Computed values

α-AuTi3 was studied in EAM (force field), where its frequency of the lowest Γ-point optical mode (negative values denote imaginary frequencies) equals 116.7 cm^-1.
Within HSE06 hybrid DFT, Cr2SrO5 (space group P21/m, #11) is found to have a largest local magnetic moment (spin contribution) of 1.661 Bohr magnetons.
Within r2SCAN-L, Cu3IrMg4 (space group P4/mmm, #123) is found to have a V/N of 15 Å³ per atom.
ordered Cd0.25Hg0.5Zn0.25Te (space group R3m, #160) (on the lattice of MgHg2ZnTe4) was studied in GW (G₀W₀@r2SCAN), where its theoretical minimum direct energy gap equals 0.739 eV.
Al4GaN2P3 (space group R3m, #160) was studied in r2SCAN meta-GGA, where its a equals 3.576 Å, its c equals 44.18 Å, its D_calc equals 3.040 g/cc, its avg. NN distance rNN equals 2.101 Å, its shortest N–neighbor distance in the first coordination shell equals 1.866 Å and its longest N–X distance (X = first-shell neighbor) equals 2.130 Å.
NiV (space group P4/nmm, #129) was studied in DFT (PBEsol), where its formation energy from the elements equals -0.2 eV per atom.
PdY8 (space group P-62m, #189) (-0.8% biaxial strain in the (0001) plane) was studied in MEAM (force field), where its V/N equals 31 Å³ per atom.
Within HSE06 hybrid DFT, SnNi3Y2Ge4 (space group P-4m2, #115) is found to have a theoretical band gap of 0.0 eV.
InGa5Te3Se3 (space group Cm) was studied in DFT-LDA (remark: doubtful: it includes the strain energy of another functional's geometry), where its formation energy from the elements equals -0.4 eV per atom.
Ba2NiP2 (space group I4/mmm) was studied in HSE06 hybrid DFT, where its magnetic moment per atom equals 0.4 μB/atom.
Within r2SCAN meta-GGA, PtIn2SnO6 (space group R3) is found to have an a of 5.506 Å, a c of 14.59 Å, a D_calc of 8.313 g/cc and an avg. NN distance rNN of 2.121 Å.
Within DFT-LDA, ordered Mg0.5Zn0.5S (space group P3m1, #156) is found to have a harmonic mean of the directional hole effective masses of 0.494 m0.
Within r2SCAN meta-GGA, CuPt3Co3 (space group Cm, #8) is found to have a near-Fermi-level density of states (DOS, window half-width ≈ 0.2 eV) of 0.728 states/eV per atom, a DOS spin polarization near EF of -59.01 % and a largest local magnetic moment (spin contribution) of 2.141 Bohr magnetons.
Within MACE-MPA-0 (machine-learned potential), Zn2CdS3 (space group P3m1, #156) is found to have an elastic constant C44 of 17.74 GPa, a Hill-averaged Poisson ratio of 0.334, an aggregate compressional wave velocity VP of 4.649 km/s, a speed of sound (shear waves, polycrystal) of 2.324 km/s and an elastic Debye temperature θD of 276.5 K.
Cd5Mg2STe6 (space group Cm, #8) (+1% uniaxial strain along [010]) was studied in r2SCAN meta-GGA, where its harmonic mean of the directional hole effective masses equals 0.470 m0, its strain energy equals 0.369 meV/atom and its axial stress under uniaxial loading (tensile positive) equals 0.397 GPa.
Al4Au3Ru (space group P4/mmm, #123) was studied in DFT-LDA, where its V/N equals 15 Å³ per atom.
Within HSE06 hybrid DFT, Ga2Al5As7 (space group R3m) is found to have a theoretical band gap of 2.0 eV.
Within DFT-LDA, Ni2PtMn (space group P4/mmm, #123) is found to have a frequency of the lowest Γ-point optical mode (negative values denote imaginary frequencies) of 163.1 cm^-1.
Mg4In2AsPN8 (space group Pm) was studied in HSE06 hybrid DFT, where its theoretical minimum direct energy gap equals 3.152 eV.
Within DFT (PBEsol), Cd2Pb3S5 (space group I4/mmm, #139) (+1.5% biaxial strain in the (100) plane) is found to have a V/N of 24 Å³ per atom.
InGaNAs (space group Pm) was studied in DFT (PBEsol), where its V/N equals 19 Å³ per atom.
ordered Ba2HgAs0.5P1.5 (space group P1, #1) (P1 order with 38% unlike pairs) was studied in HSE06 hybrid DFT, where its D_calc equals 5.969 g/cc, its avg. NN distance rNN equals 2.882 Å, its a equals 9.007 Å, its unit cell dimension b equals 8.949 Å and its c equals 9.161 Å.
Within r2SCAN meta-GGA, MgSnO2 (space group Pmn21) (on the lattice of CdSnO2) is found to have an avg. NN distance rNN of 2.077 Å and an average of the 5 shortest interatomic distances from the Mg site of 2.297 Å.
Within PBEsol+SOC, Ag4AuEr (space group F-43m, #216) (remark: not the ground state) is found to have a magnetic moment per atom of 0.4 μB/atom.
Within HSE06 hybrid DFT, Co2Fe2Mn3 (space group R3m, #160) is found to have a near-Fermi-level density of states (DOS, window half-width ≈ 0.2 eV) of 0.899 states/eV per atom.
Within DFT (PBEsol), 4H-zinc sulfide is found to have a static dielectric constant of 9. In the lab, ZnS (phase not stated) shows a static permittivity of 8.32 (298 K, component 11, clamped, at 10 kHz).
1T-VSeS was studied in DFT-LDA, where its V/N equals 17 Å³ per atom.
Within DFT (PBEsol), SrRh2SiGe (space group Cm) is found to have a near-Fermi-level density of states (DOS, window half-width ≈ 0.4 eV) of 0.351 states/eV per atom.
Se (selenium) (space group Cmme, #67) (at 6 GPa) was studied in r2SCAN+rVV10, where its V/N equals 22 Å³ per atom. Experiment gives Se (P21/c) at ambient pressure a volume of 29.81 Å³/atom (299 K, diffraction).
K5AgAs2 (space group R-3m) was studied in HSE06 hybrid DFT, where its theoretical minimum direct energy gap equals 1.385 eV.
Within TM, ZnSb2 (space group P-3m1, #164) is found to have a V/N of 23 Å³ per atom.
NiRuTi2P2 (space group I-42d, #122) was studied in HSE06 hybrid DFT, where its D_calc equals 6.075 g/cc, its avg. NN distance rNN equals 2.397 Å, its a equals 5.582 Å, its c equals 11.14 Å and its average of the 10 shortest interatomic distances from the P site equals 2.640 Å.